Task: estimate the r2SCANh result for Ag15CuNbP15N32 (space group I-4).
Answer: mean atomic volume 11.1 A^3/atom

Task: estimate the r²SCAN result for CsHf<sub>3</sub>N<sub>4</sub> (space group P-6m2, #187).
Answer: mean atomic volume 14.3 A^3/atom

Task: estimate the r²SCAN result for Lu<sub>7</sub>As<sub>3</sub>Se<sub>6</sub> (space group P-31m, #162).
Answer: mean atomic volume 25.5 A^3/atom

Q: What does r²SCAN give for NiTa24S49 (space group Cm)?
A: The mean atomic volume is 20.9 A^3/atom.

Q: What does r²SCAN give for CuTe (space group P-3m1) (no spin)?
A: The mean atomic volume is 24.5 A^3/atom.
As measured, CuTe (Pmmn) has a volume of 21.37 Å³/atom (diffraction).

Q: What does r²SCAN give for CaCu11 (space group I41/amd)?
A: The mean atomic volume is 13.2 A^3/atom.

Task: estimate the r²SCAN result for Zr<sub>3</sub>Tl<sub>2</sub>C<sub>2</sub> (space group R-3m, #166).
Answer: mean atomic volume 17.9 A^3/atom

Q: What does r²SCAN give for Ba6Mo5AsO24 (space group P-1)?
A: The mean atomic volume is 16.7 A^3/atom.

Q: What does r2SCAN+rVV10 give for Ba<sub>3</sub>Ga<sub>2</sub>N<sub>4</sub> (space group Pnna, #52)?
A: The mean atomic volume is 17.9 A^3/atom.
Experimentally, it has a volume of 18.23 Å³/atom (diffraction).

Task: estimate the r²SCAN result for ScZr3Si5Sb (space group Cmcm).
Answer: mean atomic volume 18.2 A^3/atom

Task: estimate the r²SCAN result for (SF6)(F2) (space group C2/c).
Answer: mean atomic volume 14.1 A^3/atom

Task: estimate the r²SCAN result for Os<sub>4</sub>ZnAl<sub>6</sub>Si (space group P2, #3).
Answer: mean atomic volume 13.6 A^3/atom

Q: What does r²SCAN give for VSi<sub>2</sub> (space group I4/mmm, #139)?
A: The mean atomic volume is 12.6 A^3/atom.
Measurements on VSi2 (P6422) find a volume of 12.82 Å³/atom (diffraction).

Task: estimate the r²SCAN result for Pb<sub>2</sub>Sc<sub>14</sub>N<sub>10</sub>S<sub>3</sub> (space group P-6m2, #187).
Answer: mean atomic volume 14.1 A^3/atom

Q: What does r²SCAN give for SrAg6As2 (space group P4/mmm)?
A: The mean atomic volume is 20.0 A^3/atom.

Task: estimate the r2SCAN+rVV10 result for Ba<sub>6</sub>Hf<sub>3</sub>S<sub>13</sub> (space group P2, #3).
Answer: mean atomic volume 27.1 A^3/atom

Q: What does r²SCAN give for Mn<sub>2</sub>RuAg (space group P4/nmm, #129)?
A: The mean atomic volume is 14.8 A^3/atom.

Task: estimate the HSE06 result for BeGa2SiN4 (space group Pc).
Answer: mean atomic volume 9.7 A^3/atom

Q: What does HSE06 give for CaB<sub>2</sub>O<sub>4</sub> (space group I-4, #82)?
A: The mean atomic volume is 9.4 A^3/atom.
When CaB2O4 (Pccn) is measured, the volume is 10.35 Å³/atom (diffraction).

Q: What does r²SCAN give for rock-salt ZrC (space group Fm-3m)?
A: The mean atomic volume is 13.1 A^3/atom.
Measurements on it find a volume of 12.98 Å³/atom (298 K, diffraction).

Task: estimate the HSE06 result for tetragonal Na<sub>3</sub>PS<sub>4</sub>.
Answer: mean atomic volume 21.6 A^3/atom
Experimentally, it has a volume of 21.44 Å³/atom (300 K, diffraction).

Q: What does r2SCAN+D4 give for SbSeBr (space group P-3m1, #164)?
A: The mean atomic volume is 30.3 A^3/atom.

Q: What does r²SCAN give for Ni<sub>6</sub>Sn<sub>2</sub>Si (space group P-62m, #189)?
A: The mean atomic volume is 13.2 A^3/atom.

Q: What does r²SCAN give for AgS2O7 (space group C2/c)?
A: The mean atomic volume is 15.1 A^3/atom.